DFT results

Q: What does PBE give for ZnBi2O6 [Pmn21]?
A: The volume is 14 Å³/atom.

Task: estimate the vdW-DF-cx result for Bi2S6SbY [Cm].
Answer: volume 25 Å³/atom

Q: What does PBEsol give for ordered Ta0.5Nb0.5N [Imm2]?
A: The volume is 11 Å³/atom.

Q: What does PET-MAD-S 1.6 (machine-learned potential) give for TlPbI3 (thallium lead triiodide) [Cmcm]?
A: The volume is 42 Å³/atom.
As measured, TlPbI3 (Cmcm) has a volume of 40.81 Å³/atom (diffraction).

Task: estimate the LDA result for ScZnAlO4 [R3m].
Answer: volume 10 Å³/atom

Q: What does PBE give for S8VZr [P422]?
A: The volume is 19 Å³/atom.

Task: estimate the MACE-MPA-0 (machine-learned potential) result for AgPd3 [Pm-3m].
Answer: volume 16 Å³/atom

Task: estimate the Stillinger-Weber (force field) result for Cd8Zn4Se5S3Te4 [P1].
Answer: volume 27 Å³/atom

Task: estimate the PET-MAD-S 1.6+D3(BJ) (machine-learned potential) result for SSb4Se3Te2 [Pm].
Answer: volume 28 Å³/atom

Task: estimate the MACE-MPA-0 (machine-learned potential) result for C49 HfSi2 [Cmcm].
Answer: volume 16 Å³/atom
Experiment gives it a volume of 16.23 Å³/atom (diffraction).

Q: What does PBE give for Li2NbO6Ta [R3]?
A: The volume is 11 Å³/atom.

Task: estimate the PET-OMat-S (machine-learned potential) result for FeVO3 [R3c].
Answer: volume 11 Å³/atom

Task: estimate the PET-OMat-S (machine-learned potential) result for Ba2Bi3 [Immm].
Answer: volume 40 Å³/atom
As measured, it has a volume of 38.43 Å³/atom (293 K, diffraction).

Q: What does r2SCAN+D3(BJ) give for N3Sc2V [P-3m1]?
A: The volume is 10 Å³/atom.

Task: estimate the MACE-MPA-0 (machine-learned potential) result for rock salt scandium monophosphide [Fm-3m].
Answer: volume 19 Å³/atom
When it is measured, the volume is 18.74 Å³/atom (diffraction).

Q: What does GFN1-xTB (tight binding) give for SnSi3GeC5 [C2221]?
A: The volume is 12 Å³/atom.